Relaxed structures from a DFT study of interstitial H in Ga2O3 (R-3c)

They can include metastable forms and reference structures, such as a clean host or a free molecule. Learned potentials proposed many of the starting structures, and made any amorphous part.

A periodic cell (Ga32HO48, charge +1), relaxed in r2SCAN with forces of up to 0.20 eV/Å left:
81
Lattice="-4.9855 -8.6352 0 -9.971 0 0 -4.9855 -2.8784 -8.9624" pbc="T T T"
Ga -12.337 -4.276 -8.801
Ga -14.935 -8.632 -8.654
Ga -9.959 -8.612 -8.665
Ga -7.448 -4.294 -8.65
O -11.47 -5.717 -7.857
O -11.677 -2.731 -7.853
O -13.956 -10.054 -7.832
O -8.976 -10.044 -7.829
O -16.674 -8.742 -7.834
O -11.694 -8.737 -7.834
O -14.198 -7.011 -7.836
O -9.202 -7.041 -7.84
O -6.439 -5.732 -7.825
O -9.19 -4.426 -7.839
O -6.709 -2.72 -7.83
O -14.018 -4.308 -7.714
Ga -12.444 -7.161 -7.026
Ga -7.483 -7.187 -7.012
Ga -9.952 -2.863 -7.008
Ga -5.03 -2.75 -6.958
H -13.451 -4.372 -6.906
Ga -17.424 -10.052 -6.418
Ga -12.481 -10.033 -6.418
Ga -15.029 -5.815 -6.354
Ga -9.954 -5.729 -6.422
O -15.697 -10.197 -5.592
O -10.739 -10.175 -5.574
O -13.223 -8.46 -5.602
O -8.233 -8.495 -5.597
O -15.955 -7.231 -5.573
O -10.951 -7.16 -5.603
O -8.212 -5.872 -5.604
O -13.233 -5.814 -5.633
O -10.718 -4.172 -5.59
O -5.72 -4.172 -5.609
O -13.415 -2.866 -5.585
O -8.442 -2.858 -5.591
Ga -9.96 -8.602 -4.774
Ga -7.464 -4.303 -4.771
Ga -14.943 -8.642 -4.747
Ga -12.426 -4.292 -4.708
Ga -12.45 -7.176 -4.187
Ga -7.466 -7.192 -4.167
Ga -9.948 -2.87 -4.182
Ga -4.964 -2.861 -4.157
O -11.461 -8.61 -3.371
O -14.183 -7.302 -3.364
O -9.197 -7.306 -3.358
O -11.699 -5.615 -3.355
O -6.703 -5.615 -3.362
O -6.708 -2.998 -3.36
O -9.199 -1.296 -3.354
O -4.203 -1.291 -3.361
O -6.475 -8.629 -3.332
O -8.973 -4.303 -3.347
O -3.988 -4.297 -3.342
O -11.672 -2.989 -3.326
Ga -7.454 -1.416 -2.586
Ga -9.954 -5.748 -2.532
Ga -4.974 -5.745 -2.526
Ga -2.474 -1.425 -2.522
Ga -9.93 -8.611 -1.953
Ga -14.93 -8.619 -1.931
Ga -12.459 -4.312 -1.928
Ga -7.458 -4.3 -1.943
O -5.91 -1.443 -1.167
O -8.196 -8.755 -1.114
O -13.178 -8.742 -1.134
O -10.7 -7.062 -1.116
O -5.719 -7.054 -1.11
O -13.432 -5.743 -1.107
O -8.44 -5.731 -1.105
O -10.725 -4.475 -1.12
O -5.722 -4.428 -1.117
O -8.228 -2.722 -1.102
O -3.201 -2.732 -1.101
O -10.875 -1.426 -1.046
Ga -12.437 -7.168 -0.29
Ga -7.456 -7.174 -0.293
Ga -9.969 -2.946 -0.338
Ga -4.939 -2.871 -0.292

A periodic cell (Ga32HO48, charge +1), relaxed in r2SCAN with forces of up to 0.20 eV/Å left:
81
Lattice="-4.9855 -8.6352 0 -9.971 0 0 -4.9855 -2.8784 -8.9624" pbc="T T T"
Ga -12.348 -4.291 -8.785
Ga -14.936 -8.635 -8.653
Ga -9.96 -8.61 -8.664
Ga -7.453 -4.3 -8.658
O -11.465 -5.726 -7.854
O -11.679 -2.735 -7.852
O -13.961 -10.057 -7.833
O -8.98 -10.045 -7.825
O -16.673 -8.745 -7.836
O -11.697 -8.741 -7.834
O -14.195 -7.006 -7.847
O -9.192 -7.044 -7.841
O -6.428 -5.724 -7.833
O -9.191 -4.43 -7.842
O -6.731 -2.72 -7.838
O -14.005 -4.294 -7.664
Ga -12.444 -7.162 -7.022
Ga -7.467 -7.182 -7.011
Ga -9.953 -2.868 -7.009
Ga -5.067 -2.732 -6.975
H -13.443 -4.114 -6.861
Ga -17.422 -10.053 -6.422
Ga -12.492 -10.033 -6.417
Ga -14.99 -5.788 -6.369
Ga -9.951 -5.736 -6.424
O -15.696 -10.198 -5.593
O -10.742 -10.176 -5.576
O -13.226 -8.466 -5.603
O -8.225 -8.498 -5.596
O -15.94 -7.211 -5.582
O -10.944 -7.169 -5.603
O -8.208 -5.873 -5.606
O -13.219 -5.843 -5.605
O -10.714 -4.178 -5.591
O -5.722 -4.161 -5.611
O -13.402 -2.885 -5.596
O -8.444 -2.862 -5.592
Ga -14.946 -8.636 -4.752
Ga -9.955 -8.605 -4.775
Ga -7.464 -4.305 -4.772
Ga -12.417 -4.312 -4.704
Ga -12.453 -7.182 -4.186
Ga -7.462 -7.191 -4.173
Ga -9.947 -2.87 -4.182
Ga -4.968 -2.872 -4.16
O -11.46 -8.615 -3.37
O -14.184 -7.31 -3.355
O -9.194 -7.312 -3.359
O -6.704 -5.616 -3.361
O -6.71 -3.001 -3.357
O -9.199 -1.298 -3.355
O -4.204 -1.301 -3.369
O -6.475 -8.63 -3.338
O -11.697 -5.624 -3.348
O -8.975 -4.307 -3.345
O -3.988 -4.305 -3.343
O -11.671 -2.995 -3.326
Ga -7.455 -1.418 -2.582
Ga -9.953 -5.756 -2.533
Ga -4.975 -5.752 -2.525
Ga -2.475 -1.427 -2.529
Ga -9.935 -8.618 -1.954
Ga -14.929 -8.62 -1.934
Ga -12.465 -4.319 -1.931
Ga -7.458 -4.303 -1.943
O -5.917 -1.449 -1.162
O -13.181 -8.751 -1.128
O -8.2 -8.761 -1.121
O -10.7 -7.069 -1.115
O -5.723 -7.058 -1.108
O -13.435 -5.75 -1.106
O -8.443 -5.733 -1.107
O -10.732 -4.485 -1.122
O -5.723 -4.431 -1.116
O -8.233 -2.725 -1.097
O -3.203 -2.736 -1.105
O -10.878 -1.426 -1.053
Ga -9.982 -2.954 -0.358
Ga -12.437 -7.175 -0.294
Ga -7.462 -7.177 -0.299
Ga -4.94 -2.875 -0.292
